Task: estimate the PET-OMAD-S (machine-learned potential) result for Al4P2AsSb [Pm].
Answer: average volume per atom 23.0 Å3/atom

Task: estimate the PBEsol result for rock-salt strontium selenide.
Answer: average volume per atom 29.9 Å3/atom
Experiment gives it a volume of 30.23 Å³/atom (diffraction).

Task: estimate the PET-OMAD-S (machine-learned potential) result for rhombohedral Li2GeWO6 [R-3, rhombohedral].
Answer: average volume per atom 9.5 Å3/atom

Q: What does PET-OMat-S+D3(BJ) (machine-learned potential) give for monoclinic Cd5PbSe2S3Te [Cm, monoclinic]?
A: The average volume per atom is 29.3 Å3/atom.

Task: estimate the GFN1-xTB (tight binding) result for InN [F-43m].
Answer: average volume per atom 17.4 Å3/atom
In the lab, InN (P63mc) shows a volume of 15.39 Å³/atom (diffraction).

Q: What does MACE-MPA-0 (machine-learned potential) give for monoclinic GeSiN2O [P2_1, monoclinic]?
A: The average volume per atom is 13.2 Å3/atom.

Task: estimate the GFN1-xTB (tight binding) result for monoclinic InAl3BP5 [Cm, monoclinic].
Answer: average volume per atom 20.3 Å3/atom

Q: What does r²SCAN+D3(BJ)-ATM give for orthorhombic NbTaSc2O8 [Cmmm, orthorhombic]?
A: The average volume per atom is 11.8 Å3/atom.

Q: What does PET-OMAD-S (machine-learned potential) give for C14 zirconium dialuminide?
A: The average volume per atom is 17.3 Å3/atom.

Task: estimate the r²SCAN+D3(BJ) result for orthorhombic Zn4Se3Te [Amm2, orthorhombic].
Answer: average volume per atom 23.5 Å3/atom

Task: estimate the PET-OMat-S (machine-learned potential) result for orthorhombic In2HfN3 [Immm, orthorhombic].
Answer: average volume per atom 13.5 Å3/atom

Task: estimate the PBEsol result for tetragonal Te3MoO12 [P4/mmm, tetragonal].
Answer: average volume per atom 13.6 Å3/atom

Q: What does PBEsol give for rhombohedral AlGa2ScO6 [R3, rhombohedral]?
A: The average volume per atom is 10.0 Å3/atom.

Task: estimate the PET-OMAD-S (machine-learned potential) result for monoclinic AlScGaIn3N6 [Cm, monoclinic].
Answer: average volume per atom 13.7 Å3/atom

Task: estimate the LDA result for In2S3 [R-3c].
Answer: average volume per atom 21.5 Å3/atom
Measurements on it find a volume of 21.83 Å³/atom (diffraction).

Q: What does PET-OMat-S (machine-learned potential) give for trigonal Bi2VMn [P-3m1, trigonal]?
A: The average volume per atom is 23.2 Å3/atom.

Task: estimate the PET-OMat-S (machine-learned potential) result for ScNbAl2Sb2 [F222].
Answer: average volume per atom 19.9 Å3/atom

Task: estimate the PBE result for ruthenium.
Answer: average volume per atom 13.8 Å3/atom
In experiments on Ru (P63/mmc), the volume is 13.57 Å³/atom (diffraction).

Task: estimate the rev-vdW-DF2 result for rhombohedral SnPbGeTe4 [R3m, rhombohedral].
Answer: average volume per atom 31.2 Å3/atom

Q: What does rigid-ion Morse (force field) give for tetragonal zirconium silicate [I-4m2, tetragonal]?
A: The average volume per atom is 24.4 Å3/atom.
Measurements on ZrSiO4 (I41/amd) find a volume of 10.95 Å³/atom (diffraction).

Q: What does r2SCAN give for tetragonal Ca2Rb5As3 [I4/mmm, tetragonal]?
A: The average volume per atom is 36.2 Å3/atom.

Q: What does LDA give for rhombohedral Ge2STe [R3m, rhombohedral]?
A: The average volume per atom is 22.6 Å3/atom.

Task: estimate the PET-OMAD-S (machine-learned potential) result for ZrSiS [P4/nmm].
Answer: average volume per atom 16.6 Å3/atom
When it is measured, the volume is 16.86 Å³/atom (diffraction).

Task: estimate the PBEsol+D3(BJ) result for chalcopyrite magnesium germanium phosphide.
Answer: average volume per atom 21.4 Å3/atom

Q: What does LDA give for hexagonal Mg2SeTe [P-6m2, hexagonal]?
A: The average volume per atom is 22.8 Å3/atom.

Task: estimate the PET-OMat-S (machine-learned potential) result for CoIr [P4/mmm].
Answer: average volume per atom 12.6 Å3/atom

Task: estimate the PET-OMat-S (machine-learned potential) result for rutile iridium oxide.
Answer: average volume per atom 11.0 Å3/atom
Experimentally, it has a volume of 10.68 Å³/atom (diffraction).

Task: estimate the PBEsol result for cubic Zn3LiAg4 [Im-3m, cubic].
Answer: average volume per atom 15.0 Å3/atom

Q: What does PBEsol give for rhombohedral YCuOS [R3m, rhombohedral]?
A: The average volume per atom is 15.8 Å3/atom.

Q: What does PET-OMat-S (machine-learned potential) give for hexagonal SnMn6MgGe5 [P-6m2, hexagonal]?
A: The average volume per atom is 14.8 Å3/atom.

Task: estimate the rev-vdW-DF2 result for monoclinic NbHfTe4 [P2/m, monoclinic].
Answer: average volume per atom 27.7 Å3/atom

Task: estimate the MACE-MPA-0 (machine-learned potential) result for tetragonal FeLaSi [P4/nmm, tetragonal].
Answer: average volume per atom 19.5 Å3/atom